First-principles data

formula; space group; system; theory; remark; result; lab value
CdHgZn3Se5; R3m; -; DFT-r2SCAN; without LO-TO splitting; maximum zone-center phonon frequency (no LO-TO splitting) 234 1/cm; -
BaSr2CaSe3S; Pm, No. 6; -; SG4; doubtful: it includes the strain energy of another functional's geometry; mixing energy relative to BaSr2CaSe4 and BaSr2CaS4 in the P2/m structure 10.73 meV per atom; -
ZrZnGa2; P4/mmm, No. 123; -; DFT-PBEsol; -; E_f -0.5 eV/atom; -
PdSe2; P21/c; at 1 GPa; vdW-DF3-opt2; without LO-TO splitting; maximum zone-center phonon frequency (no LO-TO splitting) 233 1/cm; PdSe2 (orthorhombic puckered pentagonal layered, Pbca) at ambient pressure: highest zone-centre phonon = 271.5 cm⁻¹ (300 K, Raman)
BaSrS2O8; R-3; -; DFT-r2SCAN; without LO-TO splitting; maximum zone-center phonon frequency (no LO-TO splitting) 1168 1/cm; -
In2AlGaB2P6; P1, No. 1; -; r2SCAN+rVV10; -; E_f -0.3 eV/atom; -
BaLu2Se3; P-3m1, No. 164; -; optB88-vdW; -; lowest optical phonon frequency at Γ (imaginary shown as negative) 66.80 1/cm; -
NiPd4Al5; P4/mmm, No. 123; on the lattice of NiCu4Al5; DFT (LDA); -; calculated band-gap energy 0.0 eV; -
Kr (krypton); P63/mmc, No. 194; at 3 GPa; HSE06+D3; -; "lattice parameter along the a axis 3.689 Å; lattice parameter c 6.024 Å; mass density 3.920 g/cm^3; mean nearest-neighbour distance 3.689 Å; average nearest-neighbor distance at the 12-coordinate Kr site 3.689 Å"; Kr (solid, Fm-3m) at ambient pressure: density = 3.07 g/cm³ (solidified gas)
hexagonal mercuric oxide; -; -; SevenNet-0+D3(BJ) (machine-learned potential); without LO-TO splitting; maximum zone-center phonon frequency (no LO-TO splitting) 535 1/cm; -
AuAg3; I4/mmm, No. 139; -1% biaxial strain in the (001) plane; r2SCAN+D3(BJ)-ATM; -; mean atomic volume 17 Å^3/atom; -
Ge3Si2C; P3m1, No. 156; -0.5% biaxial strain in the (10-10) plane; DFT-r2SCAN; without LO-TO splitting; maximum zone-center phonon frequency (no LO-TO splitting) 756 1/cm; -
Nb2Ni4Al3Ge3; I4/mmm, No. 139; -; DFT (LDA); -; near-Fermi-level density of states (DOS, window half-width ≈ 0.4 eV) 0.382 states/eV per atom; -
Ga2Se2S; Cm, No. 8; -; HSE06+D3(BJ); -; calculated lowest direct bandgap 1.976 eV; -
BeS (beryllium sulfide); P-3m1, No. 164; -3% biaxial strain in the (0001) plane; HSE06+D3; -; "lattice parameter along the a axis 3.340 Å; lattice parameter c 6.185 Å; mass density 2.283 g/cm^3; mean nearest-neighbour distance 2.033 Å; shortest bond length from Be to its first coordination sphere 2.033 Å; first-shell Be bond distance (max.) 2.187 Å"; unstrained BeS (ZnS type, F-43m): density = 2.36 g/cm³
HfZr2Co6Sn3; Immm, No. 71; -; PET-OMat-S (machine-learned potential); -; E_f -0.4 eV/atom; -